DFT results

* rhombohedral CdSiO$_{3}$ in R32: HSE06@PBE calculated widest gap near the Fermi level 3.188 eV, calculated gap between filled and empty levels 3.188 eV; vs observed: CdSiO3 (P21/c): band gap = 5.1 eV (powder, 10 K, synchrotron UV-VUV luminescence excitation edge)